Simulation summary

Sn2PbSi in P-6m2 (-3% uniaxial strain along [0001]) was studied in r2SCAN+SOC, where its cell volume per atom equals 31.8 Å³ per atom.
LaYTl2TeS3 in Pm was studied in PET-MAD-S 1.6 (machine-learned potential), where its Voigt–Reuss–Hill shear modulus equals 17.09 GPa, its polycrystalline Young's modulus (Hill) equals 43.46 GPa, its largest normal-mode wavenumber at the simulation cell's Brillouin-zone center equals 250.3 cm⁻¹, its mixing enthalpy with respect to P2/m LaYTl2S4 and P2/m LaYTl2Te4 equals 16.12 meV per atom, its Voigt-Reuss-Hill Poisson ratio ν_VRH equals 0.271 and its polycrystalline P-wave velocity equals 3.049 km s⁻¹.
Within r2SCAN+rVV10, TaPd3 in P63/mmc is found to have a DOS within ~0.2 eV of E_F of 0.461 states/eV per atom.
TaNb2TiN4 in P3m1 was studied in N12 (remark: doubtful: it includes the strain energy of another functional's geometry), where its formation enthalpy equals -1.16 eV/atom.
Within WC, Ba2FeAgO6 in Fm-3m (remark: not the ground state) is found to have a cell volume per atom of 13.1 Å³ per atom.
Within HSEsol+SOC, Cs2GeP2 in Ibam (-3.6% biaxial strain in the (100) plane, other dimensions held) is found to have a frequency of the lowest Γ-point optical mode (negative values denote imaginary frequencies) of 48.39 cm⁻¹.
TiRu3B in Pm-3m was studied in SevenNet-0 (machine-learned potential), where its bulk modulus B_0 equals 252 GPa.
Within PBEsol, ScPdSi in P63/mmc is found to have a formation enthalpy of -0.97 eV/atom.
Within optB88-vdW, Na2Rh in Fm-3m is found to have a maximum local spin moment of 0.727 μB.
Co4AlGa2Ge in Pmmm was studied in PET-OMat-S (machine-learned potential), where its θ_D from elastic constants equals 361.1 K.
Within HSE03, ZnPd2Cu in Fm-3m (+1.6% biaxial strain in the (110) plane, other dimensions held) (remark: without LO-TO splitting) is found to have an ω_max(Γ) of 197 cm⁻¹.
Al7As4Sb3 in R3m was studied in PET-OMat-S+D3(BJ) (machine-learned potential) (remark: without LO-TO splitting), where its ω_max(Γ) equals 376 cm⁻¹.
Within v2-sregTM, Co4HfNbSi4 in Cmmm (+2.4% uniaxial strain along [100]) is found to have a DOS within ~0.2 eV of E_F of 0.486 states/eV per atom.
CdSn4SeTe4 in I4mm was studied in PET-OMAD-S (machine-learned potential), where its formation enthalpy equals -0.31 eV/atom.
Experimentally, unstrained Sr2Si (Pnma) has a volume of 33.35 Å³/atom (diffraction). Within vdW-DF-cx, antifluorite Sr2Si (-1.6% biaxial strain in the (001) plane) is found to have a cell volume per atom of 35.1 Å³ per atom.
Within vdW-DF2, Mg4Te3S in P-43m is found to have a cell volume per atom of 33.0 Å³ per atom.